Computed values

PBEsol predicts that AuMnHf<sub>2</sub> (P4/mmm, tetragonal) (on the lattice of Hf2MoAu) (remark: without LO-TO splitting) has a highest zone-center phonon frequency of 202 cm⁻¹.
HSE06 gives ScYGe<sub>2</sub> (Amm2, orthorhombic) a bulk modulus of 91 GPa.
GFN1-xTB (tight binding) predicts that B3 BeTe (-2.25% uniaxial strain along [110], other dimensions held) (remark: without LO-TO splitting) has a highest zone-center phonon frequency of 651 cm⁻¹. As measured, BeTe (F-43m) has a highest zone-centre phonon of 461 cm⁻¹ (film, Raman scattering).
SCAN gives Ag<sub>3</sub>CuNi (Cm, monoclinic) a density of states within about 0.4 eV of the Fermi level of 0.544 states/eV per atom.
r2SCAN+D3(BJ) gives Al<sub>2</sub>In<sub>4</sub>AsSb<sub>5</sub> (P3m1, trigonal) (+2% biaxial strain in the (0001) plane) a volume of 32.5 Å³ per atom.
HISS predicts that AuNi<sub>2</sub>Si (P4/mmm, tetragonal) (on the lattice of Ni2AuGa) (remark: doubtful) has a net magnetic moment of 0.04 μB per atom.
rVV10 gives ordered HfS<sub>0.5</sub>Se<sub>1.5</sub> (Pm, monoclinic) a bulk modulus of 36 GPa.
LDA predicts that ordered In<sub>0.75</sub>Al<sub>0.25</sub>P (I-42m, tetragonal) has a volume of 23.4 Å³ per atom.
LDA gives CsInCl2 (R-3m) a volume of 33.8 Å³ per atom.
PET-OMat-S (machine-learned potential) predicts that In<sub>3</sub>GaAs<sub>3</sub>Bi (R3m, rhombohedral) (remark: without LO-TO splitting) has a highest zone-center phonon frequency of 229 cm⁻¹.
PET-OMat-S (machine-learned potential) predicts that ordered Ga<sub>0.8</sub>Al<sub>0.2</sub>P<sub>0.8</sub>As<sub>0.2</sub> (Imm2, orthorhombic) has a formation energy of -0.44 eV per atom.
HSE06 predicts that ordered Mg<sub>0.2</sub>Zn<sub>0.8</sub>O (R3m, rhombohedral) has a mean electron effective mass of 0.27 electron masses.
r2SCAN+rVV10 predicts that IrTiSi (P-62m, hexagonal) has a density of states within about 0.2 eV of the Fermi level of 0.570 states/eV per atom.
r²SCAN gives Ga<sub>3</sub>SbN<sub>2</sub> (Cmc2<sub>1</sub>, orthorhombic) a volume of 15.6 Å³ per atom.
r²SCAN gives AuAg<sub>5</sub> (Pmmm, orthorhombic) a density of states within about 0.2 eV of the Fermi level of 0.244 states/eV per atom.
LDA predicts that MnP<sub>2</sub> (P6/mmm, hexagonal) (remark: not the ground state; doubtful: it relaxed to a cell whose proportions differ from the given one's by over 8%) has a density of states within about 0.4 eV of the Fermi level of 0.970 states/eV per atom and a largest spin moment on one atom of 2.253 μB.